optB88-vdW run on TaNb5C6 [P-6m2], on the lattice of TaNb5N6 finished: density of states within about 0.4 eV of the Fermi level = 0.701 states/eV per atom
PBE+D3 run on Cd2 Pb1 Te3 [No. 156] finished: mean electron mass = 0.20 m_e
r2SCAN run on Mo2 N4 W1 Zr1 [No. 10], [010] axis strained uniaxially by +1.5% finished: density of states within about 0.2 eV of the Fermi level = 0.450 states/eV per atom, energy relative to the unstrained cell = 2.867 meV/atom, uniaxial stress, positive in tension = 5.679 GPa
HSE06@PBE run on vacancy-ordered double perovskite Cs2PtI6, +2.4% equibiaxial strain in (111), other strain components zero finished: computed band gap = 1.39 eV; vs observed: unstrained Cs2PtI6 (Fm-3m): band gap = 1.3 eV (powder, experimental gap)